DFT results

When orthorhombic Cl1 P1 Rb4 (No. 31) is calculated with DFT (PBEsol), the cell parameter a is 5.340 Å, the unit-cell edge length b is 8.943 Å, the lattice parameter c is 9.948 Å, the density is 2.854 g/cc, the average distance from each atom to its closest neighbor is 3.325 Å and the shortest interatomic distance d_min is 3.279 Å.

In the lab, Ta (Im-3m) shows a = 3.303 Å (bcc, bulk) and a density of 16.65 g/cm³ (initial density of shock-compression samples). When body-centered cubic elemental tantalum is calculated with DFT (PBE), the cell parameter a is 3.319 Å, the density is 16.44 g/cc, the average distance from each atom to its closest neighbor is 2.874 Å and the shortest interatomic distance d_min is 2.874 Å.

Measurements on Cs2SnI6 (Fm-3m) find a = 11.628 Å (cubic, powder, 298 K, XRD Rietveld refinement). When vacancy-ordered double perovskite dicesium tin hexaiodide is calculated with DFT (PBE), the cell parameter a is 12.05 Å, the density is 4.353 g/cc, the average distance from each atom to its closest neighbor is 3.211 Å and the shortest interatomic distance d_min is 2.912 Å.

When Hg3Zn3Se5Te (P3m1) is calculated with DFT (PBEsol), the cell parameter a is 4.185 Å and the lattice parameter c is 20.94 Å.

When Mn substituting for Ga (site 1 of 4) in InGa2N3 (P3m1) (1 in 12) is calculated with DFT (PBEsol), the cell parameter a is 3.304 Å, the lattice parameter c is 16.14 Å, the ⟨d⟩ from the doped site to its 4 NNs is 1.978 Å and the per-atom volume change ΔV/V_0 is 0.185 %.

When Mg substituting for Sn (site 2 of 4) in Sn5GeSi10 (P2) (1 in 10) is calculated with DFT (r2SCAN), the cell parameter a is 5.724 Å, the unit-cell edge length b is 11.58 Å, the lattice parameter c is 5.879 Å, the ⟨d⟩ from the doped site to its 4 NNs is 2.599 Å and the per-atom volume change ΔV/V_0 is -0.135 %.

We ran DFT (PBEsol) on zinc substituting for platinum (ZnPt) (next to 3 Ge, 3 Ni, 3 Pt and 1 Si) in trigonal Ge2 Ni5 Pt3 Si2 (No. 156) (doped with 11.1% zinc) and found that its cell parameter a is 3.911 Å, its lattice parameter c is 11.86 Å, its ⟨d⟩ from the doped site to its 10 NNs is 2.706 Å and its per-atom volume change ΔV/V_0 is 1.617 %.

When boron substituting for carbon (BC) (site 2 of 5) in trigonal carborundum (SiC) (No. 156) (1 out of 20) is calculated with DFT (PBEsol), the cell parameter a is 3.086 Å, the lattice parameter c is 12.69 Å, the ⟨d⟩ from the doped site to its 4 NNs is 1.948 Å and the per-atom volume change ΔV/V_0 is 1.087 %.

When titanium substituting for tantalum (TiTa) in hexagonal ordered Ta0.4Nb0.6N (No. 187) (1 out of 8) is calculated with DFT (r2SCAN), the cell parameter a is 2.944 Å, the lattice parameter c is 14.35 Å, the ⟨d⟩ from the doped site to its 6 NNs is 2.214 Å and the per-atom volume change ΔV/V_0 is -0.498 %.

When fluorine substituting for oxygen (FO) (site 6 of 6) in monoclinic La3 O6 Y1 (No. 6) (doped with 16.7% fluorine) is calculated with DFT (r2SCAN), the cell parameter a is 5.885 Å, the unit-cell edge length b is 4.046 Å, the lattice parameter c is 6.728 Å and the per-atom volume change ΔV/V_0 is 2.016 %.

We ran rev-vdW-DF2 on antimony substituting for molybdenum (SbMo) in hexagonal Mo1 Se2 Te2 W1 (No. 187) (1 out of 4) and found that its cell parameter a is 3.518 Å, its lattice parameter c is 13.30 Å, its ⟨d⟩ from the doped site to its 6 NNs is 2.733 Å and its per-atom volume change ΔV/V_0 is 4.010 %.

When rhombohedral Al1 Ga1 Mg3 O6 (No. 160) is calculated with DFT (PBE), the cell parameter a is 3.217 Å and the lattice parameter c is 41.13 Å.

When GeC3Si6 (Cm) is calculated with DFT (PBEsol), the cell parameter a is 11.39 Å, the unit-cell edge length b is 3.335 Å and the lattice parameter c is 8.450 Å.

In experiments on AuBr (P42/ncm), a = 4.296, c = 12.146 Å (diffraction). In experiments on AuBr (tetragonal), the density is 8.2 g/cm³ (298 K). When tetragonal aurous bromide (AuBr) (No. 138) is calculated with r2SCAN+D3(BJ), the cell parameter a is 4.196 Å, the density is 8.364 g/cc and the average interlayer distance d is 6.244 Å.

Measurements on NbP (I41md) find a = 3.325, c = 11.38 Å (NbP type, room-temperature phase). We ran DFT (r2SCAN) on NbP (I41md) and found that its cell parameter a is 3.338 Å and its lattice parameter c is 11.44 Å.

When gallium substituting for zinc (GaZn) (site 3 of 3) in trigonal ordered Mg0.5Zn0.5O (No. 156) (doped with 11.1% gallium) is calculated with DFT (PBEsol), the cell parameter a is 3.275 Å, the lattice parameter c is 15.45 Å, the ⟨d⟩ from the doped site to its 4 NNs is 1.894 Å and the per-atom volume change ΔV/V_0 is 0.777 %.

When tetragonal Ba2 O6 Pb1 Zr1 (No. 123) is calculated with DFT (PBE), the cell parameter a is 6.041 Å and the lattice parameter c is 4.292 Å.

We ran PBE+D3(BJ) on monoclinic As2 I2 Mo1 W1 (No. 6) and found that its cell parameter a is 6.127 Å, its unit-cell edge length b is 3.414 Å, its lattice parameter c is 12.89 Å, its density is 8.440 g/cc, its average distance from each atom to its closest neighbor is 2.642 Å and its conventional unit cell angle β is 93.96 °.

When trigonal Mo1 Se1 Te1 (No. 164) is calculated with PBE+D3(BJ), the cell parameter a is 3.386 Å, the lattice parameter c is 13.23 Å, the density is 7.645 g/cc, the average distance from each atom to its closest neighbor is 2.596 Å and the average interlayer distance d is 6.617 Å.

When gold substituting for copper (AuCu) in cubic perovskite potassium trifluorocuprate(II) (doped with 25% gold) is calculated with DFT (PBEsol), the cell parameter a is 4.102 Å, the ⟨d⟩ from the doped site to its 6 NNs is 2.188 Å and the per-atom volume change ΔV/V_0 is 8.288 %.

We ran DFT (PBE) on oxygen substituting for nitrogen (ON) (site 2 of 2) in rhombohedral C1 N3 Ti4 (No. 166) (doped with 16.7% oxygen) and found that its cell parameter a is 3.023 Å, its lattice parameter c is 29.71 Å, its ⟨d⟩ from the doped site to its 6 NNs is 2.205 Å and its per-atom volume change ΔV/V_0 is 0.618 %.

We ran DFT (PBEsol) on oxygen substituting for fluorine (OF) in tetragonal cadmium difluoride (CdF2) (No. 139) (-1.2% equibiaxial strain parallel to (001), O doping level 2.5%) and found that its cell parameter a is 3.761 Å, its lattice parameter c is 5.441 Å, its ⟨d⟩ from the doped site to its 4 NNs is 2.279 Å and its per-atom volume change ΔV/V_0 is 0.085 %.

In the lab, PtTe2 (P-3m1) shows a = 4.025, c = 5.224 Å (trigonal 1T (CdI2 type), single crystal, X-ray diffraction) and a density of 10.16 g/cm³ (moncheite). When trigonal platinum ditelluride (PtTe2) (No. 164) is calculated with DFT (PBEsol), the cell parameter a is 4.038 Å, the lattice parameter c is 5.108 Å, the density is 10.37 g/cc, the average distance from each atom to its closest neighbor is 2.692 Å and the shortest interatomic distance d_min is 2.692 Å.

We ran DFT (PBE) on monoclinic Cs1 H2 Na1 O2 (No. 6) and found that its cell parameter a is 4.674 Å, its unit-cell edge length b is 4.220 Å, its lattice parameter c is 6.526 Å, its density is 2.654 g/cc, its average distance from each atom to its closest neighbor is 1.531 Å and its mean separation ⟨d⟩ between cesium and its 15 closest neighbors is 3.325 Å.